First-principles data

V4O9 (space group Cmmm) by hybrid DFT (HSE06) => sizes of the largest moments within atomic spheres (V) 0.79 μB, sizes of the largest moments within atomic spheres (O) 0.11 μB
Y2CuInTe4 (space group Cmcm) by DFT (r2SCAN) => r2SCAN gap without the coupling 0.49 eV
LaMgAgAl (space group F-43m) by DFT (r2SCAN) => volume 23.4 Å³ per atom
LaY3(BO3)4 (space group R32) by DFT (r2SCAN) => calculated band gap 4.78 eV
La3Rh8Au (space group R-3m) by DFT (r2SCAN) => unscreened plasma energy of free electrons 3.43 eV, least unscreened plasma energy over polarisations 2.31 eV, lowest plasmon 10.46 eV, plasmonic quality −ε1/ε2 at 633 nm 0.36, sunlight absorbed by an opaque piece 36 %, daylight through a 10 nm film 19 %
BaNbS3 (space group Pm-3m) by DFT (r2SCAN) => permittivity at 633 nm (ε1) 8.0, permittivity at 633 nm (ε2) 2.5
CsRe3Se4Br2 (space group P21/c) by r²SCAN+rVV10 shifted to the HSE06 gap => calculated onset above band gap 0.28 eV, onset of direct absorption at 10 per μm 2.91 eV, direct absorption at 589 nm 0.00 per μm, efficiency of an ideal solar cell 0.5 μm thick by direct absorption 12.9 %
V2O3 (vanadium trioxide) (space group P21/c) by hybrid DFT (HSE06) => calculated band gap 2.34 eV [experiment: V2O3 (C2/c): band gap 0.6 eV (at an unstated temperature)]
ZnIn5S8 (space group F-43m) by DFT (r2SCAN) => interband ε2 (0.5 eV) 5.9, interband ε2 (0.75 eV) 0.23, interband ε2 (1 eV) 0.23, interband ε2 (1.25 eV) 0.00, interband ε2 (1.5 eV) 0.00, interband ε2 (2 eV) 0.19
LaZn2Al2 (space group P4/nmm) by DFT (r2SCAN) => absorption of a small sphere in water (400 to 700 nm) 12 μm²/μm³, absorption of a small sphere in water (700 to 1350 nm) 5.0 μm²/μm³
Ca2Y2Pt3 (space group R-3m) by DFT (r2SCAN) => absorption of a small sphere in water (400 to 700 nm) 29 μm²/μm³, absorption of a small sphere in water (700 to 1350 nm) 7.1 μm²/μm³
SrMg2Sb2 (space group P-3m1) by GW (G0W0 from r²SCAN) => calculated least direct gap 2.67 eV, quasiparticle weight at valence top 0.78, quasiparticle weight at conduction bottom 0.79, calculated band gap with spin-orbit coupling 1.74 eV, calculated least direct gap with spin-orbit coupling 2.47 eV
Sc3ZrSi8 (space group Pmm2) by DFT (r2SCAN) => interband ε2 (3 eV) 17, interband ε2 (5 eV) 12
Ca2RhN2 (space group I4/mmm) by DFT (r2SCAN) => largest spin moment within a sphere 0.43 μB
Ba3CoSb2O9 (space group P63/mmc) by r²SCAN+U => elastic constant (C11) 194 GPa, elastic constant (C12) 79.2 GPa, elastic constant (C13) 62.9 GPa, elastic constant (C33) 233 GPa, elastic constant (C44) 28.3 GPa [experiment: C11 173 GPa (single crystal, 100 K, ultrasonic pulse time of flight)]
MgHf5Rh6 (space group Immm) by DFT (r2SCAN) => colour CIELAB (L*) 68, colour CIELAB (a*) 9, colour CIELAB (b*) 3, colour CIELAB (C*) 9